We ran DFT-r2SCAN on neutral cobalt on the silicon site (6-fold site) in CoPt3Ge2Si2 (space group Pm, No. 6) (32-atom cell, from the pure elements) (remark: doubtful: it includes the strain energy of another functional's geometry) and found that its formation energy is 1.91 eV. When MoRu (space group P-6m2) is calculated with DFT-PBEsol, the density of states within about 0.2 eV of the Fermi level is 0.896 states/eV per atom and the mean Fermi velocity is 5.085 10⁵ m/s. When the neutral tin self-interstitial in Si2GeSn (space group Pmm2, No. 25) (32-atom cell) is calculated with DFT-PBE, the calculated gap between filled and empty levels is 0.000 eV. When the (100) surface plane of Cd2ZnSSe2 (space group I-4m2, No. 119) (6.3 Å film) is calculated with HSE06@PBE, the calculated band gap is 2.45 eV. We ran DFT-PBE on the (10-10) surface plane of wurtzite LiI (15.8 Å film) and found that its calculated band gap is 4.37 eV. Experimentally, LiI (P63mc) has an optical gap of 6.12 eV (film, exciton spectrum). We ran DFT-r2SCAN on a neutral vacant oxygen site (4-fold site) in ferroelectric orthorhombic ZrO2 (24-atom cell, O-rich) (remark: doubtful: it includes the strain energy of another functional's geometry) and found that its formation energy is 6.27 eV. When a neutral vacant selenium site in a sheet of Al4TeSeS2 (32-atom cell, from the pure elements) is calculated with MACE-MPA-0 (machine-learned potential), the formation energy is 3.21 eV. We ran rev-vdW-DF2 on bromine-site sulfur (site 2 of 2) in CsBrF4 (space group C2/m, No. 12) (1 in 4) (remark: doubtful: it includes the strain energy of another functional's geometry) and found that its substitution energy is -0.70 eV. When silicon-site nitrogen in Li2MgSi (space group P-43m, No. 215) (1 in 8) is calculated with PET-OMat-S (machine-learned potential), the substitution energy is 0.97 eV. We ran DFT-PBE on barium-site thallium in cubic BaSnO3 (space group Pm-3m, No. 221) (1 in 8) and found that its net spin moment of the cell is 0.926 μB and its largest spin moment on one atom is 0.263 μB. We ran r2SCAN+D3(BJ) on neutral selenium on the platinum site in ZrPtSe3Te (space group P3m1, No. 156) (24-atom cell) (remark: doubtful: the average over energy may be far from the value at the Fermi level itself, and can even change the other way) and found that its density of states within about 0.4 eV of the Fermi level is 0.204 states/eV per atom. We ran PW91 on the (010) surface of Al3PAs2 (space group Imm2) (18.0 Å film) (remark: doubtful: it includes the strain energy of another functional's geometry) and found that its surface energy is 0.74 J/m2.